DFT results

[SG4] Ag3AuIn8 (P422): volume = 22 Å³ per atom
[rev-vdW-DF2] SeO2 (Pmc21) (remark: doubtful: it relaxed to a cell whose proportions differ from the given one's by over 8%): volume = 14 Å³ per atom [measured: SeO2 (P42/mbc): volume 14.58 Å³/atom (139 K, diffraction)]
[r2SCAN] cooperite (PtS): volume = 19 Å³ per atom [measured: volume 18.36 Å³/atom (diffraction)]
[HISS] NbFeP (Pnma): volume = 12 Å³ per atom
[HSE06] Fr2SbAs2 (No. 12): volume = 46 Å³ per atom
[PET-OMat-S+D3(BJ) (machine-learned potential)] RbTlS (No. 12): volume = 35 Å³ per atom
[r2SCAN] Ca2NiCu (R3m): volume = 26 Å³ per atom
[PBEsol] Ga5N3Se3 (No. 25): volume = 16 Å³ per atom